[LDA] AgF₆Te (#225): cell volume per atom = 18.9 Å³ per atom
[HSE] hexagonal Bi₂Ge₂Te₅ (#164): computed direct gap Eg,dir = 1.089 eV
[PBEsol0] CrRbS₂ (#160): cell volume per atom = 20.8 Å³ per atom
[GGA-PBEsol] ordered Hf₀.₂₅Zr₀.₇₅C (#65): cell volume per atom = 12.6 Å³ per atom
[GGA-PBEsol] BaHfN₂ (#129): computed direct gap Eg,dir = 1.134 eV [expt.: smallest direct gap = 2.18 eV (298 K, diffuse reflectance)]
[MACE-MPA-0 (machine-learned potential)] CaAlGaSe4 (Ama2): polycrystalline shear modulus in the Voigt-Reuss-Hill approximation = 15.17 GPa, Hill Young's modulus EH = 39.73 GPa, Poisson's ratio from the Hill-averaged bulk and shear moduli = 0.310, isotropic aggregate VP = 3.667 km/s, transverse wave speed cT in a polycrystalline solid = 1.925 km/s, Debye temperature from elastic wave velocities = 215.7 K
[HSE] BaCdLi₂Sb₂ (#12) (remark: without LO-TO splitting): top zone-centre optical mode = 336 cm-1
[GGA-PBEsol] ScZnAsO (R-3m): polycrystalline shear modulus in the Voigt-Reuss-Hill approximation = 52.09 GPa, Hill Young's modulus EH = 133.5 GPa, stiffness matrix element C11 = 162.1 GPa, stiffness matrix element C12 = 71.63 GPa, stiffness matrix element C13 = 64.46 GPa, stiffness matrix element C33 = 194.9 GPa